magnesium tin oxide MgSnO2 in Cm, no. 8, N-on-O substitution (NO) (site 5 of 6), 1 of 16 replaced / PBE+D3(BJ) / computed widest DOS gap near the Fermi level EF: 1.328 eV / computed HOMO-LUMO energy gap ΔEHL: 0.000 eV
tantalum niobium vanadium nitride Ta3Nb2VN6 in P3, no. 143, neutral N vacancy defect (Va_N) (next to 1 Nb, 3 Ta and 1 V), 36-atom supercell, referenced to the pure elements / PET-OMat-S (machine-learned potential) / energy of formation: 2.56 eV
In4As3P in P-43m, Ge substituting for P, 1 in 4 / PBE / cell parameter a: 6.150 Å / average bond length at the dopant site (4 nearest neighbors): 2.650 Å / change in cell volume per atom: 0.781 %
epsilon-TiH2 in I4/mmm, (101) surface, 12.7 Å film / LDA (VWN) (remark: doubtful: it includes the strain energy of another functional's geometry) / specific surface energy: 1.78 J m⁻²
Ti8C3N in C222, no. 21 / PBEsol / enthalpy of formation: -0.87 eV/atom
zinc-blende MgSe in F-43m, no. 216 / vdW-DF / enthalpy of formation: -1.41 eV/atom [lab value: MgSe (NaCl type (B1), Fm-3m): formation enthalpy = -272 kJ/mol (298 K)]
BiSbTe3 in R3m, no. 160, sheet, 2-layer stack / PBE+D3 / cleavage energy: 0.41 J m⁻²
perovskite BaSnO3 / r²SCAN+D3(BJ) / Hill shear modulus: 107.6 GPa / Young's modulus E in the Hill approximation: 266.0 GPa / C11: 310.9 GPa / C12: 96.67 GPa / C44: 107.9 GPa / VRH Poisson's ratio: 0.236 [lab value: shear modulus = 99.9 GPa (cubic, ceramic), Young's modulus = 244 GPa (powder, ultrasonic pulse-echo), Poisson's ratio = 0.22 (cubic, ceramic)]
NaNbO3 in R3c, (11-20) surface, 11.0 Å film / PBE0@PBE / computed direct band gap: 5.109 eV [lab value: bulk NaNbO3 (Pbcm): smallest direct gap = 4.45 eV (295 K, spectroscopic ellipsometry)]
Sn3GeO8 in Cmmm, neutral O vacancy (site 3 of 3), 24-atom cell, from the pure elements / MACE-MPA-0 (machine-learned potential) / energy of formation: 3.91 eV
γ-Ca3P2O8, neutral O vacancy defect (VO) (2-fold site), supercell size: 52 atoms / PBEsol / mean radial displacement of the defect's first coordination shell (positive outward): -0.232 Å / maximum displacement of a host atom from its unrelaxed position: 0.232 Å
B20 NiSi, (110) surface plane, film 9.5 angstroms in thickness / PBE / DOS at EF: 0.389 states/eV per atom
ordered Hf0.5Ti0.5O2 in Pmn21, no. 31, (100) surface plane, film 3.9 angstroms in thickness / PBEsol / mean nearest-neighbor separation: 1.834 Å / slab thickness d between the centres of the outermost atoms: 2.446 Å / shortest interatomic distance d_min: 1.805 Å
GaAlSbAs in Pm, no. 6 / HSE06 (remark: doubtful: it includes the strain energy of another functional's geometry) / ΔE_mix vs. R3m GaAlSb2 and R3m GaAlAs2: 35.20 meV/atom
ordered Ge0.5Si0.5O2 in Pc, no. 7, (010) surface plane, film 7.1 angstroms in thickness / PBE0@PBE / ionization energy: 9.76 eV
ScInSi2O7 in C2, no. 5 / PBE / mean nearest-neighbour (NN) distance of silicon for a coordination number of 4: 1.644 Å
β-Si3N4 in P63/m, no. 176, neutral Si vacancy defect (VSi), supercell size: 28 atoms / PBEsol (remark: doubtful: the moment doesn't fit the electron count, so bands are partly filled on this k-mesh) / M_tot per cell: 3.695 μB / largest atomic spin magnetic moment: 0.652 μB
W4S5Se3 in Cm, neutral Se vacancy (site 2 of 3), 24-atom cell, from the pure elements / optB88-vdW (remark: doubtful: it includes the strain energy of another functional's geometry) / energy of formation: 2.73 eV
NiCuAl in P3m1, neutral Cu-on-Ni antisite, 27-atom cell / PBEsol / mean radial displacement of the defect's first coordination shell (positive outward): 0.014 Å / maximum displacement of a host atom from its unrelaxed position: 0.032 Å
1T-TiTe2 in P-3m1 / PBE+D3(BJ) / DOS within ~0.2 eV of EF: 0.472 states/eV per atom / average Fermi velocity: 4.565 10⁵ m/s
iridium silicide IrSi2 in Fm-3m, no. 225, (111) surface plane, film 13.1 angstroms in thickness / r2SCAN / WF: 5.06 eV
YRuBi intermetallic in F-43m, no. 216, (110) surface plane, film 4.7 angstroms in thickness / MACE-MPA-0 (machine-learned potential) / specific surface energy: 0.68 J m⁻²
ScTaMnCo in P4mm / PBEsol / C13: 94.73 GPa / C33: 298.1 GPa / C44: 58.44 GPa / VRH Poisson's ratio: 0.311 / longitudinal wave velocity of the polycrystalline aggregate: 5.297 km/s / transverse sound velocity vt of the polycrystalline aggregate: 2.776 km/s
molybdenum chromium silicide MoCrSi4 in C2/m, no. 12 / PBEsol / volume per atom: 12.5 A^3/atom